Within HSE, MnPd2 (space group Immm) (remark: not the ground state) is found to have a lowest q = 0 optical phonon frequency ν_opt (minus sign if imaginary) of 118.0 cm^-1.

Within HSE, NbMoV4 (space group I-4m2) is found to have a density of states N(E) averaged over approximately E_F ± 0.4 eV of 0.431 states/eV per atom, a highest Gamma-point phonon wavenumber of the calculated cell of 410.2 cm^-1 and an excess enthalpy over a mechanical mixture of Fd-3m NbV2 and Fd-3m MoV2 of -48.42 meV/atom.

Mg2STe (space group P3m1) (+2.25% (0001) biaxial strain, out-of-plane dimension fixed) was studied in CAM-B3LYP (remark: without LO-TO splitting), where its highest optical phonon frequency at Γ equals 331 cm^-1.

ReAg8 (space group I4/mmm) was studied in GGA-PBEsol, where its elastic stiffness c13 equals 127.7 GPa, its elastic stiffness c33 equals 139.4 GPa, its elastic stiffness c44 equals 69.00 GPa, its largest local spin magnetic moment μ_spin equals 1.328 μ_B, its Hill-averaged Poisson ratio equals 0.390 and its longitudinal sound velocity v_l (polycrystalline) equals 3.848 km s⁻¹.

Nb4Rh4Sn3Sb (space group P-43m) (-0.5% biaxial strain parallel to (111)) was studied in HSE, where its density of states N(E) averaged over approximately E_F ± 0.4 eV equals 0.714 states/eV per atom, its strain energy per atom equals 0.835 meV/atom and its average in-plane normal stress (+ tensile, − compressive) equals -1.406 GPa.

Within r²SCAN, SnZnO2 (space group I4_1/amd) is found to have a calculated minimum direct band gap of 0.269 eV.

Ca2Rh3As (space group R-3m) was studied in r2SCAN-L, where its mean atomic volume equals 17.8 Å3/atom.

SiGe3O8 (space group P-4) (+2.4% biaxial strain in the (001) plane, other dimensions held) was studied in r²SCAN, where its strain energy per atom equals 3.053 meV/atom and its average in-plane normal stress (+ tensile, − compressive) equals 1.267 GPa.

Within PET-OMat-S (machine-learned potential), ScZrAl (space group I4mm) is found to have an elastic stiffness c44 of 72.66 GPa, a Hill-averaged Poisson ratio of 0.281, a longitudinal sound velocity v_l (polycrystalline) of 5.522 km s⁻¹, a speed of sound (shear waves, polycrystal) of 3.046 km s⁻¹ and a Θ_D (elastic) of 366.5 K.

TiSn2S6 (space group C2/m) was studied in rVV10, where its formation energy per atom equals -0.76 eV atom⁻¹.

Within HSE, LaPdAs (space group I4_1md) (remark: without LO-TO splitting) is found to have a highest optical phonon frequency at Γ of 231 cm^-1.

Within HSE, W2IrCu (space group Cmmm) (remark: doubtful: it includes the strain energy of another functional's geometry) is found to have a formation energy per atom of 0.12 eV atom⁻¹.

Within r²SCAN, Ca2MgS3 (space group P-3m1) (remark: without LO-TO splitting) is found to have a highest optical phonon frequency at Γ of 348 cm^-1.

Within r²SCAN, Be2LiGaSe4 (space group I-42m) is found to have an electron band mass of 0.43 m_e.

Within HSE, TaAlSn (space group Imma) is found to have a speed of sound (shear waves, polycrystal) of 2.564 km s⁻¹ and a Θ_D (elastic) of 301.2 K.

Within r2SCAN+SOC, molybdenum monocarbide (MoC) (space group Cmcm) (under 8 GPa pressure) is found to have a density of states N(E) averaged over approximately E_F ± 0.2 eV of 0.459 states/eV per atom and a ⟨v_F⟩ of 6.204 10⁵ m/s.

Within r²SCAN, LiIrTe2 (space group R-3m) is found to have a mean atomic volume of 23.3 Å3/atom.

Au2MgSiO4 (space group C2/m) was studied in r²SCAN, where its formation energy per atom equals -1.79 eV atom⁻¹.

IrSn (space group Cmcm) was studied in BEEF-vdW, where its mean atomic volume equals 20.2 Å3/atom. Experiment gives IrSn (P63/mmc) a volume of 19.05 Å³/atom (diffraction).

Within LDA, LaCu4Ga (space group Cmmm) is found to have a mean atomic volume of 15.2 Å3/atom.

Within PET-OMat-S+D3(BJ) (machine-learned potential), MgCdS2 (space group R3m) is found to have a mean atomic volume of 23.7 Å3/atom.

AlScN2 (space group P-4m2) was studied in GGA-PBEsol, where its density equals 3.372 g/cm3, its average distance from each atom to its closest neighbor equals 1.967 Å, its a-axis lattice constant equals 3.254 Å, its c-axis lattice parameter equals 4.648 Å and its average distance from the Sc site to its 4 nearest neighbors equals 2.071 Å.

Mo6SiAs (space group Pm-3) was studied in r²SCAN, where its density of states N(E) averaged over approximately E_F ± 0.2 eV equals 0.468 states/eV per atom.

Within N12, lanthanum sesquiselenide (La2Se3) (space group Pnma) is found to have a mean atomic volume of 27.3 Å3/atom.